Computed values

At the HSE06 level, GeSeTe [I212121] shows a calculated E_g of 1.65 eV. At the HSE06+D3 level, monoclinic Sb2STe2 [P2/m] ([010] axis strained by +2%, remaining dimensions unchanged) shows a calculated E_g of 0.49 eV. At the HSE06 level, monoclinic SrMgNiPdSi2 [P2/m] shows a calculated E_g of 0.00 eV. According to rVV10, triclinic C12H14N4O6Zn [P-1] (pressure: 2 GPa) has a calculated E_g of 2.31 eV. At the PBEsol level, tetragonal IrCu2Ni [I4/mmm] (ε_biax = -1.6% in the (100) plane) shows a calculated E_g of 0.00 eV. According to r2SCAN+D3(BJ), trigonal ordered In0.5Al0.5S0.25Te0.75 [P3m1] (ε_biax = +2% in the (0001) plane) has a calculated E_g of 0.61 eV. At the PBEsol level, triclinic In12C2P3N [P1] (ε_biax = -1.2% in the (001) plane) shows a calculated E_g of 0.00 eV. When Al0.5Ga1.5O3 (alloy, monoclinic beta, C2/m) is measured, the band gap is 5.15 eV (film, XPS energy loss onset). At the HSE06@PBE level, rhombohedral ordered Al0.5Ga1.5O3 [R3] (ε_biax = +3% in the (0001) plane) shows a calculated E_g of 4.46 eV.